Computed values

| Formula | Space group | System | Functional | Remark | Result | measured |
|---|---|---|---|---|---|---|
| AlGaN3Sc | P3m1, no. 156 | - | DFT (PBEsol) | - | bulk modulus K 232 GPa | - |
| CsKMg4P4Rb2 | I4mm, no. 107 | +2% isotropic strain within the (100) plane | DFT (PBEsol) | - | lowest Γ-point phonon frequency excluding acoustic modes (imaginary reported as negative) 58.28 cm^-1; ⟨ε∞⟩ 6.391; directionally averaged long-wavelength refractive index 2.528 | - |
| F6NO2Ru | Cmmm, no. 65 | - | r2SCAN+D3(BJ) | doubtful | CBM effective mass 6.70 m_0 | - |
| InAl4AsSb4 | R3m | -1.5% uniaxial strain along [11-20] | DFT (PBEsol) | without LO-TO splitting | highest Γ-point phonon frequency 350 cm^-1 | - |
| AsCa2Cs2P | P4mm, no. 99 | - | mBEEF | - | average volume per atom 37 Å3/atom | - |
| Al5As6In | P-31m, no. 162 | -1% strain applied along the [1-100] axis | PET-OMat-S (machine-learned potential) | - | lowest Γ-point phonon frequency excluding acoustic modes (imaginary reported as negative) 51.22 cm^-1 | - |
| Al2MgSe4 | Fd-3m, no. 227 | - | MACE-MPA-0 (machine-learned potential) | - | bulk modulus K 65 GPa | - |
| In2AlNAs2 | P3m1 | on the lattice of In2AlNSb2 | PET-MAD-S 1.6 (machine-learned potential) | without LO-TO splitting | highest Γ-point phonon frequency 616 cm^-1 | - |
| Mg4Zn2S4TeSe | Cm | - | DFT (PBEsol) | - | average volume per atom 23 Å3/atom | - |
| SbNS2Cl6 | Immm | at 1 GPa | rVV10 | - | average volume per atom 24 Å3/atom | SbNS2Cl6 (Immm) at ambient pressure: volume 26.22 Å³/atom (diffraction) |
| HgMgP4Sn2 | I-4, no. 82 | -0.8% strain applied along the [001] axis | r2SCAN meta-GGA | without LO-TO splitting | highest Γ-point phonon frequency 366 cm^-1 | - |
| AgCu2O6ScY2 | C2, no. 5 | - | r2SCAN meta-GGA | - | ⟨ε∞⟩ 4.886; directionally averaged long-wavelength refractive index 2.210 | - |
| BInN2 | P-4m2, no. 115 | +0.75% isotropic strain within the (110) plane | BLYP | - | theoretical band gap 0.9 eV | - |
| Ti2PdNi3Al2 | P-4m2 | +3% shear strain between [001] and [100] | DFT (PBEsol) | - | lowest Γ-point phonon frequency excluding acoustic modes (imaginary reported as negative) 77.71 cm^-1 | - |
| Ag4Bi2Ca | R-3m, no. 166 | - | r2SCAN meta-GGA | without LO-TO splitting | highest Γ-point phonon frequency 147 cm^-1 | - |
| Cu2MoNi | P4/mmm, no. 123 | - | HSE12s | - | theoretical band gap 0.0 eV | - |